Simulation summary

crystal	symmetry	system	method	result	observed
lanthanum copper oxysulfide	P4/nmm	-	AM05	volume per atom 16.4 Å3/atom	volume 17.00 Å³/atom (diffraction)
Sn2SbTaO6	Pmm2	-	LDA	calculated minimum direct energy gap 1.005 eV	-
alpha′-Ag3In	Pm-3m	ε_[001] = +3%, uniaxial	PBE	density of electronic states g(E) within roughly 0.2 eV on either side of the Fermi level 0.306 states/eV per atom; mean magnitude of the group velocity on the Fermi surface 11.68 10⁵ m/s	-
ReMoO6	P4212	-	r2SCAN+rVV10	density of electronic states g(E) within roughly 0.4 eV on either side of the Fermi level 0.162 states/eV per atom	-
barium copper sulfur fluoride	P4/nmm	at the lattice parameters of BaCuSeF	PBE0	calculated minimum direct energy gap 3.419 eV	BaCuSF (P4/nmm): band gap 3.2 eV (298 K, bulk sample, undoped)
B2 CoFe	Pm-3m	-	PBE	density of electronic states g(E) within roughly 0.2 eV on either side of the Fermi level 0.680 states/eV per atom; mean magnitude of the group velocity on the Fermi surface 4.016 10⁵ m/s; spin polarization near the Fermi level -55.79 %; highest spin magnetic moment among all atomic sites 2.770 μ_B	ordered moment 2.9 μB (for Fe, ordered alloy, neutron diffraction and magnetometer)
CdSn2O3	P21/m	-	PBEsol	E_form -1.16 eV per atom	-
Li2GaAlGe2	R3m	-	PBEsol	volume per atom 17.9 Å3/atom	-
NaCl-type silver iodide	-	-	PET-MAD-S 1.6+D3(BJ) (machine-learned potential)	volume per atom 28.4 Å3/atom	AgI (P6mm): volume 34.45 Å³/atom (diffraction)
CsCl-type IrAl	-	-	r²SCAN	volume per atom 13.4 Å3/atom	-
fluorite-type cobalt disilicide	Fm-3m	-	r2SCAN+rVV10	lowest optical phonon frequency at Γ (imaginary shown as negative) 344.0 cm-1	-
Zr3Ge3N8	C2	-	r²SCAN	average of the 4 shortest interatomic distances from the Zr site 2.105 angstrom	-